Computed values

Task: estimate the r2SCAN meta-GGA result for Zn2MgS2Te (No. 44) (-0.8% uniaxial strain parallel to [100]).
Answer: average volume per atom 23 Å^3/atom

Task: estimate the HSE06 hybrid DFT result for ScLa2Ge2 (No. 71) (remark: without LO-TO splitting).
Answer: highest-frequency Γ mode without LO–TO splitting 244 1/cm

Task: estimate the r2SCAN meta-GGA result for In2Cd3MgCa6 (No. 107) (in the Ca6MgCd3Al2 lattice) (remark: without LO-TO splitting).
Answer: highest-frequency Γ mode without LO–TO splitting 219 1/cm

Q: What does r2SCAN meta-GGA give for Sn3Si5GeC3 (No. 8) (-1.5% biaxial strain parallel to (001))?
A: The longest C–neighbour distance in the first coordination sphere is 2.225 Å and the strain along the (001) plane normal is 0.523 %.

Q: What does DFT (PBEsol) give for GaRu2Sc (No. 225)?
A: The average volume per atom is 15 Å^3/atom.

Task: estimate the SevenNet-l3i5 (machine-learned potential) result for Bi2MgO6 (No. 12).
Answer: E_form -1.1 eV atom⁻¹

Task: estimate the WC result for CaLi2Si (No. 216) (remark: doubtful: the gap is so narrow that the bands may be inverted).
Answer: hole effective mass mh* harmonically averaged over directions 0.620 m_e

Q: What does r²SCAN+D4 give for Cd5ZnSe3Te3 (P3m1)?
A: The electron effective mass is 0.10 m_e.

Task: estimate the optB88-vdW result for Zn2HfSi (No. 123).
Answer: E_form -0.3 eV atom⁻¹

Q: What does HSE06 hybrid DFT give for MgRb2GeTe4 (No. 121) (+1.6% biaxial strain parallel to (100))?
A: The calculated band-gap energy is 1.6 eV.

Task: estimate the r²SCAN+D4 result for AgBa2 (No. 139).
Answer: E_form -0.1 eV atom⁻¹

Task: estimate the r2SCAN meta-GGA result for B2PAs (No. 115).
Answer: frequency of the lowest Γ-point optical mode (negative values denote imaginary frequencies) 260.6 1/cm, mean electronic dielectric constant ε∞ 9.076 and long-wavelength index of refraction (isotropic average) 3.013

Q: What does PET-OMAD-S (machine-learned potential) give for Hg2SSe (No. 122)?
A: The stiffness matrix element C44 is 22.11 GPa, the Poisson's ratio from the Hill-averaged bulk and shear moduli is 0.380, the isotropic aggregate VP is 3.035 km s⁻¹, the speed of sound (shear waves, polycrystal) is 1.336 km s⁻¹ and the Debye characteristic temperature from elastic data is 149.6 K.

Q: What does r²SCAN+SOC give for ZnAgZr2 (No. 123)?
A: The average volume per atom is 19 Å^3/atom.

Q: What does r²SCAN+rVV10 give for Sn2P2Te5 (No. 164) (remark: without LO-TO splitting)?
A: The highest-frequency Γ mode without LO–TO splitting is 251 1/cm.

Task: estimate the r2SCAN meta-GGA result for Ga3AlRb4Si2Ge2 (No. 44).
Answer: longest Rb–neighbour distance in the first coordination sphere 4.251 Å

Q: What does r2SCAN meta-GGA give for WMoSiGe3 (Cm) (-1% uniaxial strain along [100])?
A: The average volume per atom is 15 Å^3/atom.

Task: estimate the HSE12s result for L12 FeNi3.
Answer: average volume per atom 12 Å^3/atom
Experimentally, it has a volume of 11.14 Å³/atom (diffraction).

Task: estimate the r2SCAN meta-GGA result for AlB2-type CrB2.
Answer: D(E) averaged from about 0.4 eV below to about 0.4 eV above EF 0.398 states/eV per atom, spin polarization near the Fermi level 63.30 %, highest phonon frequency at q = 0 for the cell used in the calculation 900.2 1/cm and highest spin moment of any atom 2.079 μB
In the lab, it shows an ordered moment of 0.5 μB (hexagonal C32 (AlB2-type), single crystal, for Cr, neutron scattering).

Q: What does DD-RSH-CAM give for Ga2Al2PAs3 (No. 25)?
A: The calculated lowest direct bandgap is 2.099 eV.

Q: What does DFT (PBEsol) give for Li2BeS2 (Ibam)?
A: The average volume per atom is 14 Å^3/atom.

Task: estimate the mBEEF result for Ni4PdPt (No. 216) (remark: doubtful: the cell isn't fully relaxed).
Answer: calculated band-gap energy 0.0 eV

Q: What does r2SCAN meta-GGA give for TiAg4GeS6 (No. 1)?
A: The average volume per atom is 22 Å^3/atom.

Q: What does rev-vdW-DF2 give for SnPtTe3S (No. 156) (-0.5% uniaxial strain parallel to [11-20])?
A: The average volume per atom is 27 Å^3/atom.

Task: estimate the r²SCAN+rVV10 result for HfNi2Si3 (P-4m2).
Answer: average volume per atom 15 Å^3/atom

Q: What does r2SCAN meta-GGA give for PbCd2Se2S2 (No. 42) (remark: doubtful)?
A: The mean electronic dielectric constant ε∞ is 7.494 and the long-wavelength index of refraction (isotropic average) is 2.737.

Q: What does r2SCAN meta-GGA give for CaBa3Se4 (No. 123) (remark: without LO-TO splitting)?
A: The highest-frequency Γ mode without LO–TO splitting is 191 1/cm.

Task: estimate the r2SCAN meta-GGA result for SrAl2C2 (P-3m1) (-0.5% biaxial strain in the (0001) plane).
Answer: unit-cell parameter a 3.501 Å, lattice constant c 6.599 Å, density 3.926 g/cm^3, mean nearest-neighbour (NN) spacing 2.228 Å, shortest bond length from C to its first coordination sphere 2.076 Å and longest C–neighbour distance in the first coordination sphere 2.144 Å

Task: estimate the DFT (PBEsol) result for Zn2Ti3Hf (No. 164).
Answer: density 7.668 g/cm^3, mean nearest-neighbour (NN) spacing 2.666 Å, unit-cell parameter a 4.512 Å, lattice constant c 5.562 Å and ⟨d⟩ from the Zn site to its 11 NNs 2.828 Å

Task: estimate the r2SCAN meta-GGA result for Al6As5Sb (No. 156) (in the Ga6As5Sb lattice).
Answer: mean nearest-neighbour (NN) spacing 2.474 Å and ⟨d⟩ from the Al site to its 4 NNs 2.490 Å

Task: estimate the PET-OMat-S (machine-learned potential) result for SnInCu3Se2 (No. 166).
Answer: frequency of the lowest Γ-point optical mode (negative values denote imaginary frequencies) 18.88 1/cm

Task: estimate the DFT-LDA result for CuAuK2Se2 (No. 12).
Answer: electron effective mass 0.32 m_e